Experiment gives ZnO (P63mc) a highest zone-centre phonon of 552 cm⁻¹ (the silent B1 mode, at 10 K, by inelastic neutron scattering, on a single crystal). When ZnO (space group F-43m) is calculated with r2SCAN (remark: without LO-TO splitting), the highest Γ-point phonon frequency is 390 1/cm. When BaSrO4 (space group C2, monoclinic) (on the lattice of SrCaO4) is calculated with r²SCAN+D3(BJ)-ATM (remark: doubtful: this method may have relaxed the cell to another structure than the given one; without LO-TO splitting), the highest Γ-point phonon frequency is 1059 1/cm. We ran PBEsol on InAsO4 (space group Cmmm) (remark: without LO-TO splitting) and found that its highest Γ-point phonon frequency is 766 1/cm. We ran PBEsol on SnGeS4 (space group I-4, tetragonal) (remark: without LO-TO splitting) and found that its highest Γ-point phonon frequency is 385 1/cm. When SnHgCu2Se3Te (space group Cm, monoclinic) (-1.5% biaxial strain in the (010) plane, other dimensions held) is calculated with PET-OMAD-S (machine-learned potential) (remark: without LO-TO splitting), the highest Γ-point phonon frequency is 226 1/cm. We ran MACE-MPA-0 (machine-learned potential) on BeNaN (space group P63/mmc, hexagonal) (remark: without LO-TO splitting) and found that its highest Γ-point phonon frequency is 652 1/cm. We ran HSE06 on CoPtSi (space group F-43m, cubic) (remark: without LO-TO splitting) and found that its highest Γ-point phonon frequency is 388 1/cm. We ran HSE06 on Sn2Cu2Co (space group P3m1, trigonal) (at 16 GPa) (remark: without LO-TO splitting) and found that its highest Γ-point phonon frequency is 279 1/cm. When ZrSc4Mg (space group P4/mmm, tetragonal) is calculated with PBEsol (remark: without LO-TO splitting), the highest Γ-point phonon frequency is 241 1/cm. When GaSeF (space group C2/m, monoclinic) is calculated with HSE06+D3(BJ) (remark: without LO-TO splitting), the highest Γ-point phonon frequency is 555 1/cm. We ran PET-OMat-S+D3(BJ) (machine-learned potential) on Ac2O3 (space group P-3m1, trigonal) (at 16 GPa) (remark: without LO-TO splitting) and found that its highest Γ-point phonon frequency is 471 1/cm. When VB (space group Pnma, orthorhombic) is calculated with PET-OMat-S (machine-learned potential) (remark: without LO-TO splitting), the highest Γ-point phonon frequency is 779 1/cm.